Task: estimate the DFT-LDA result for BrCs₂GeI₅ (I4mm, tetragonal) (remark: without LO-TO splitting).
Answer: highest zone-center phonon 185 cm⁻¹

Q: What does SevenNet-l3i5 (machine-learned potential) give for GeN₄SiSn (Pm, monoclinic) (remark: without LO-TO splitting)?
A: The highest zone-center phonon is 937 cm⁻¹.

Q: What does DFT (r2SCAN) give for rock-salt BiLa (remark: without LO-TO splitting)?
A: The highest zone-center phonon is 100 cm⁻¹.

Q: What does PBE+SOC give for B3 AlSb (remark: without LO-TO splitting)?
A: The highest zone-center phonon is 304 cm⁻¹.
In experiments on AlSb (F-43m), the highest zone-centre phonon is 319 cm⁻¹ (infrared reststrahlen reflectivity).

Task: estimate the MACE-MPA-0 (machine-learned potential) result for ordered Ga₀.₅Al₀.₅Bi (Cm, monoclinic) (remark: without LO-TO splitting).
Answer: highest zone-center phonon 246 cm⁻¹

Task: estimate the MACE-MPA-0 (machine-learned potential) result for N₄PSc₄Ti (Cm, monoclinic) (remark: without LO-TO splitting).
Answer: highest zone-center phonon 492 cm⁻¹

Q: What does PET-OMat-S (machine-learned potential) give for MgNiCo4O8 (F-43m) (remark: without LO-TO splitting)?
A: The highest zone-center phonon is 699 cm⁻¹.

Q: What does SCAN give for CuAu-I ordered In₀.₅Ga₀.₅As (under biaxial strain of +1.5% in the (001) plane) (remark: doubtful: the result may have an error that comes from the set-up or the analysis; without LO-TO splitting)?
A: The highest zone-center phonon is 251 cm⁻¹.

Task: estimate the DFT (r2SCAN) result for ordered Zn₀.₅Cd₀.₅Ga₀.₅Al₁.₅O₄ (R3m, rhombohedral) ((0001) biaxial strain, ε∥ = +1.5%, ε⊥ = 0) (remark: without LO-TO splitting).
Answer: highest zone-center phonon 789 cm⁻¹

Task: estimate the DFT (PBE) result for PbSi2CGe2 (Imm2) (remark: without LO-TO splitting).
Answer: highest zone-center phonon 896 cm⁻¹

Task: estimate the DFT (PBE) result for an atomically thin sheet of MoSe₄Ta (+1.5% in-plane uniaxial strain perpendicular to the shortest lattice vector) (remark: without LO-TO splitting).
Answer: highest zone-center phonon 298 cm⁻¹

Task: estimate the DFT (PBE) result for Cl₅KSn₂ (I4/mcm, tetragonal) (at 1 GPa) (remark: without LO-TO splitting).
Answer: highest zone-center phonon 241 cm⁻¹

Task: estimate the DFT (r2SCAN) result for chalcopyrite AgAlSe₂ (remark: without LO-TO splitting).
Answer: highest zone-center phonon 361 cm⁻¹

Task: estimate the DFT (PBEsol) result for hexagonal ILi (remark: without LO-TO splitting).
Answer: highest zone-center phonon 313 cm⁻¹
Experiment gives ILi (Fm-3m) a highest zone-centre phonon of 144 cm⁻¹ (film, far-infrared transmission).

Task: estimate the GFN1-xTB (tight binding) result for Al4P2AsSb (Cm) (remark: without LO-TO splitting).
Answer: highest zone-center phonon 421 cm⁻¹

Task: estimate the PBE+D3(BJ) result for AlIn₂P₃ (I4̄m2, tetragonal) (remark: without LO-TO splitting).
Answer: highest zone-center phonon 418 cm⁻¹

Q: What does DFT (PBEsol) give for MgPbSeTe (P3m1, trigonal) (remark: without LO-TO splitting)?
A: The highest zone-center phonon is 275 cm⁻¹.

Task: estimate the DFT (r2SCAN) result for wurtzite AsGa (P6₃mc, hexagonal) (remark: without LO-TO splitting).
Answer: highest zone-center phonon 271 cm⁻¹
In experiments on AsGa (P63mc), the highest zone-centre phonon is 267 cm⁻¹ (nanostructure, Raman scattering at room temperature).

Task: estimate the DFT (PBE) result for Si₂Ta (I4/mmm, tetragonal) (remark: without LO-TO splitting).
Answer: highest zone-center phonon 338 cm⁻¹

Q: What does PET-OMat-S (machine-learned potential) give for Ge₂TiV (Cmmm, orthorhombic) (remark: without LO-TO splitting)?
A: The highest zone-center phonon is 301 cm⁻¹.

Task: estimate the DFT (r2SCAN) result for α-AlLiO₂ (remark: without LO-TO splitting).
Answer: highest zone-center phonon 733 cm⁻¹

Task: estimate the MACE-MPA-0 (machine-learned potential) result for Ni3Ru4 (I4/mmm) (remark: without LO-TO splitting).
Answer: highest zone-center phonon 226 cm⁻¹

Q: What does PBEsol+D3 give for rock-salt GaP (Fm3̄m, cubic) (remark: without LO-TO splitting)?
A: The highest zone-center phonon is 185 cm⁻¹.
Experiment gives GaP (F-43m) a highest zone-centre phonon of 366 cm⁻¹ (300 K, infrared reflectivity).

Task: estimate the EAM (force field) result for L12 CuNi₃ (remark: without LO-TO splitting).
Answer: highest zone-center phonon 310 cm⁻¹

Task: estimate the MACE-MPA-0 (machine-learned potential) result for BiSbAs2O10 (P-1) (remark: without LO-TO splitting).
Answer: highest zone-center phonon 823 cm⁻¹

Q: What does SevenNet-0 (machine-learned potential) give for an atomically thin sheet of S₂V (+1.5% in-plane uniaxial strain perpendicular to the shortest lattice vector) (remark: without LO-TO splitting)?
A: The highest zone-center phonon is 344 cm⁻¹.

Task: estimate the DFT-LDA result for TiMo (Cmmm) (+2% uniaxial strain along [001]) (remark: without LO-TO splitting).
Answer: highest zone-center phonon 239 cm⁻¹

Q: What does DFT (PBE) give for alpha-GaN (remark: without LO-TO splitting)?
A: The highest zone-center phonon is 653 cm⁻¹.
In the lab, it shows a highest zone-centre phonon of 692 cm⁻¹ (300 K, inelastic x-ray scattering).

Q: What does WC give for BaCuFS (P4/nmm, tetragonal) (lattice parameters set to BaCuSeF values) (remark: without LO-TO splitting)?
A: The highest zone-center phonon is 280 cm⁻¹.

Task: estimate the MACE-MPA-0 (machine-learned potential) result for Ge₄Nb₃Sn (Pmm2, orthorhombic) (remark: without LO-TO splitting).
Answer: highest zone-center phonon 200 cm⁻¹

Task: estimate the SevenNet-l3i5 (machine-learned potential) result for Si₂Tc₂Th (I4/mmm, tetragonal) (under biaxial strain of -1.6% in the (001) plane) (remark: without LO-TO splitting).
Answer: highest zone-center phonon 337 cm⁻¹

Q: What does DFT (PBEsol) give for C₂HfMo (P4/mmm, tetragonal) (lattice parameters set to TaMoC₂ values) (remark: without LO-TO splitting)?
A: The highest zone-center phonon is 723 cm⁻¹.